Computed values

tetragonal B2Co5Sc2Ti [P4/mbm, No. 127]
functional: r2SCAN+rVV10
maximum local magnetic moment: 0.67 μB
magnetization: 0.02 T
abs(P(EF)): 2 %

rhombohedral Ir3SiY2 (01-12) [R-3m, No. 166]
functional: r2SCAN meta-GGA
γ_surf: 1.66 J m-2

cubic AcO3Ti [Pm-3m, No. 221]
functional: r2SCAN meta-GGA
mean atomic volume: 12.8 Å³/atom

triclinic Ba2O24Ti11 [P1, No. 1]
functional: r2SCAN+rVV10
incompressibility: 132 GPa

Mn3O4 [I41/amd]
functional: HSE06 hybrid DFT
HSE06 maximum zone-center phonon frequency without the non-analytical term correction: 675 cm⁻¹
IR intensity of the strongest mode (HSE06): 2536 km/mol per formula unit
volume-normalized sum of all IR mode intensities calculated with HSE06: 61.52 km/mol per Å³
relative contribution of the most intense peak to the total infrared intensity at the HSE06 level: 52 %
position of the strongest IR peak (HSE06): 488 cm⁻¹
lab value: highest zone-centre phonon 660 cm⁻¹ (tetragonal spinel, single crystal, 300 K, Raman scattering)

beta-Al2O5Ti [Cmcm, No. 63]
functional: HSE06+D3
mean atomic volume: 9.9 Å³/atom

cubic C4HfNb3 [Pm-3m, No. 221]
functional: r2SCAN, for the best-conducting or the mean polarisation
remark: above a zero of ε1 at 2.03 eV that is too damped to count
first plasmon energy Ep (best-conducting or mean polarisation): 11.50 eV

AlTi4N3 [P63/mmc]
functional: isotropic Eliashberg theory in r2SCAN
superconducting critical temperature Tc from the isotropic Eliashberg equations: 0.0 K

low-cristobalite GaO4P
functional: r2SCAN meta-GGA
magnetization M: 0.00 μB per atom

orthorhombic C4CrSc3 [Immm, No. 71]
functional: r2SCAN+rVV10
formation energy from the elements: -0.58 eV/atom

cubic spinel In2O4Zn
functional: HSE06 hybrid DFT
HSE06 Fermi surface complexity factor for electrons: 1
effective mass m* of electrons along the axis of smallest mass from the HSE06 hybrid functional: 0.24 m_0
effective mass m* of electrons along the axis of largest mass from the HSE06 hybrid functional: 0.24 m_0
assured electron complexity factor (HSE06): 1
assured m*_DOS,e (HSE06): 0.24 m_0
smallest HSE06 direct gap between the first and second conduction bands near the band edge (up to 5 eV): 3.63 eV

monoclinic CdTe3Zn2 [Cc, No. 9]
functional: Boltzmann equation in r2SCAN+rVV10
anisotropy factor κ_lat(max)/κ_lat(min) at T = 300 K from the BTE with the r2SCAN meta-GGA: 1.14
smallest principal value of the lattice thermal conductivity tensor at 300 K from the Boltzmann transport equation with r²SCAN: 5.47 W m⁻¹ K⁻¹
mean fractional phonon linewidth ⟨Γ/ω⟩ at T = 300 K from vdW-corrected r²SCAN: 1.3 %
r2SCAN BTE lattice thermal conductivity at 300 K, averaged over x, y and z: 5.88 W m⁻¹ K⁻¹

RaS [Fm-3m]
functional: DFT-LDA
R(58.4 nm) from TDDFT: 15.8 %
R(30.4 nm) from TDDFT: 0.22 %
1/α at 58.4 nm (TDDFT): 7.7 nm
1/α at 30.4 nm (TDDFT): 128.2 nm

tetragonal Al2Te4Zn [I-4, No. 82]
functional: r2SCAN meta-GGA
shear modulus μ: 22 GPa
elastic modulus (E): 54 GPa

tetragonal Cu2GaInSe4 [I-42m, No. 121]
functional: r2SCAN meta-GGA
calculated density: 5.64 g/cc
E_hull (compound itself excluded from the hull): 4 meV/atom
E_coh per atom: 3.46 eV/atom

rhombohedral ordered Ga0.5Al0.5Sb [R3m, No. 160]
functional: r2SCAN meta-GGA
lattice contribution to the thermal conductivity along a at 300 K (Boltzmann transport, r2SCAN functional): 42.01 W m⁻¹ K⁻¹
κ_lat,b (300 K, BTE, r2SCAN): 42.01 W m⁻¹ K⁻¹
c-axis lattice thermal conductivity at 300 K from the Boltzmann transport equation with r2SCAN: 38.55 W m⁻¹ K⁻¹
thermal-conductivity-weighted median phonon mean free path at 300 K from r2SCAN BTE calculations: 850.3 nm
average LTC at 300 K excluding isotope scattering, from r2SCAN Boltzmann transport calculations: 41.77 W m⁻¹ K⁻¹
relative weight of four-phonon processes in the scattering of heat-conducting phonons at 300 K (r2SCAN Boltzmann transport): 16.8 %

tetragonal Cd5In2Te8 [I-4m2, No. 119]
functional: r2SCAN meta-GGA
formation energy from the elements: -0.53 eV/atom

BaMn(AsO4)2 [C2/m]
functional: Boltzmann equation in r2SCAN+U
wave-like tunneling fraction of the lattice thermal conductivity at 300 K from the Boltzmann transport equation with r2SCAN+U: 13.00 %
r2SCAN+U BTE mode-averaged phonon linewidth normalized by frequency at 300 K: 3.50 %

BaMo2O3(PO4)(P2O7) [Cc]
functional: r2SCAN+U
frequency of the lowest-lying optical mode: 59 cm⁻¹

tetragonal Gd2MoO6 [I4_1/acd, No. 142]
functional: r2SCAN+U
calculated density: 7.00 g/cc
E_hull (compound itself excluded from the hull): 11 meV/atom

Ca2Ge3O8 [C2/m]
functional: Boltzmann equation in r2SCAN
Wigner coherence term as a fraction of the total lattice thermal conductivity at 300 K (r2SCAN, Boltzmann transport): 6.37 %
anisotropy factor κ_lat(max)/κ_lat(min) at T = 300 K from the BTE with the r2SCAN meta-GGA: 1.67
smallest principal value of the lattice thermal conductivity tensor at 300 K from the Boltzmann transport equation with r²SCAN: 6.07 W m⁻¹ K⁻¹
mean phonon Γ/ω (r2SCAN, 300 K): 2.5 %
lattice thermal conductivity (κxx + κyy + κzz)/3 at 300 K in r2SCAN: 7.63 W m⁻¹ K⁻¹

rhombohedral AlBiCdTe [R3m, No. 160]
functional: r2SCAN meta-GGA
shear modulus μ: 20 GPa
elastic modulus (E): 51 GPa

orthorhombic Ag3Al2K [Cmcm, No. 63]
functional: phonons alone in r2SCAN, at 300 K
r2SCAN electron mean free path at 300 K, including any spin-orbit correction: 12.9 nm
intrinsic (phonon-limited) resistivity ρe-ph at T = 300 K (r²SCAN plus SOC correction, if any): 29.74 μΩ·cm

monoclinic Cl4Nb (11-2) [C2/m, No. 12]
functional: r2SCAN+rVV10
γ_surf: 0.26 J m-2